In the lab, V2Ca2O7 (P-1) shows a band gap of 2.67 eV (powder, UV-visible absorption edge). DFT-HSE06 predicts that V2Ca2O7 in P4_12_12, tetragonal has a calculated minimum direct energy gap of 4.83 eV.

DFT-HSE06 predicts that Sc2SrS4 in Cmcm, orthorhombic has a calculated minimum direct energy gap of 2.22 eV and a calculated E_gap with SO coupling of 1.77 eV.

DFT-HSE06 predicts that SrMnSiO5 in P-1 has a calculated minimum direct energy gap of 2.99 eV.

DFT-HSE06 predicts that V5O20P3 in P-4, tetragonal has a calculated minimum direct energy gap of 3.36 eV, a ρ of 3.00 g cm⁻³ and a decomposition energy (negative if stable) of 8 meV per atom.

DFT-HSE06 gives MgIn2Se4 in I-4 a calculated minimum direct energy gap of 2.33 eV, a ρ of 4.66 g cm⁻³ and a decomposition energy (negative if stable) of -15 meV per atom.

DFT-HSE06 gives Sn2Sr3Se5 in P-1, triclinic a calculated minimum direct energy gap of 1.94 eV and a calculated E_gap with SO coupling of 1.68 eV.

DFT-HSE06 gives NaTeOF5 in P-1, triclinic a calculated minimum direct energy gap of 4.34 eV and a calculated E_gap with SO coupling of 4.34 eV.

DFT-HSE06 gives SnAg2F6 in P-31m, trigonal a calculated minimum direct energy gap of 3.40 eV.

HSEsol gives Ga4ZnCaO8 in F-43m, cubic a calculated minimum direct energy gap of 4.47 eV, a ρ of 5.64 g cm⁻³ and a decomposition energy (negative if stable) of 57 meV per atom.

In experiments on ScYO3 (amorphous), the band gap is 6.0 eV (film). In experiments on ScYO3 (perovskite, Pnma), the density is 4.931 g/cm³ (from unit-cell volume). DFT-HSE06 predicts that ScYO3 in P6_3cm, hexagonal has a calculated minimum direct energy gap of 4.89 eV, a calculated E_gap with SO coupling of 4.88 eV, a ρ of 4.54 g cm⁻³ and a decomposition energy (negative if stable) of 26 meV per atom.

DFT-HSE06 predicts that Al5AgTe2Se6 in P2, monoclinic has a calculated minimum direct energy gap of 2.16 eV and a calculated E_gap with SO coupling of 2.07 eV.

DFT-HSE06 gives Ga3RbTe4 in Cm, monoclinic a calculated minimum direct energy gap of 1.54 eV.

DFT-HSE06 gives NbKS2 in P6_3/mmc, hexagonal a calculated minimum direct energy gap of 1.49 eV and a calculated E_gap with SO coupling of 1.09 eV.

DFT-HSE06 gives Si9C9F in P3m1, trigonal a calculated minimum direct energy gap of 3.40 eV.

DFT-HSE06 gives Ge3Ir2Te3 in R-3 a calculated minimum direct energy gap of 1.29 eV and a calculated E_gap with SO coupling of 1.28 eV.

Experiment gives Nb2O5 (orthorhombic, Pbam) a band gap of 3.5 eV. DFT-HSE06 gives Nb2O5 in I-4, tetragonal a calculated minimum direct energy gap of 3.85 eV.